DFT-PBEsol gives HfSn2SiO8 (space group Immm) an atomic volume of 11.2 Å3/atom.

DFT-PBEsol gives Rb2MnFeC6N6 (space group Fm-3m) (-1% uniaxial strain along [111]) an atomic volume of 15.1 Å3/atom.

Measurements on Ca2SiO4 (P21/c) find a volume of 14.02 Å³/atom (298 K, diffraction). DFT-HSE06 gives Ca2SiO4 (space group P21/m) an atomic volume of 13.2 Å3/atom.

PET-OMat-S (machine-learned potential) predicts that AlTi2BiO6 (space group I4mm) has an atomic volume of 13.5 Å3/atom.

In the lab, unstrained TaSe2 (P63/mmc) shows a volume of 21.67 Å³/atom (diffraction). r2SCAN+D3(BJ) gives TaSe2 (space group P-6m2) (+1.5% biaxial strain in the (0001) plane) an atomic volume of 22.6 Å3/atom.

In experiments on PbTe (Fm-3m), the volume is 29.18 Å³/atom (diffraction). DFT (LDA) gives PbTe (space group I4/mmm) an atomic volume of 33.5 Å3/atom.

rev-vdW-DF2 gives SnPt2S4Se2 (space group P3m1) (-0.75% biaxial strain in the (0001) plane) an atomic volume of 20.6 Å3/atom.

DFT-PBEsol predicts that YTeF (space group P4/nmm) has an atomic volume of 19.9 Å3/atom.